formula & symmetry & system & method & remark & calculated electronic band gap [eV] & measured \\
\hline
ordered scheelite-type Bi$_3$FeMo$_2$O$_{12}$ & - & - & r2SCAN+D3 & D3 may have made this false & 2.23 & - \\
rhombohedral CoTiO$_3$ & #148 & cell and ions relaxed in r2SCAN+U & CAM-B3LYP & - & 6.97 & band gap = 2.36 eV (powder, UV-vis absorption) \\
monoclinic NaSb & #14 & using the r2SCAN-rVV10 relaxed structure & QSGW & - & 1.29 & band gap = 0.82 eV \\
Cd4As2Br3 & Pa-3 & - & HSE06+D3 & - & 1.90 & - \\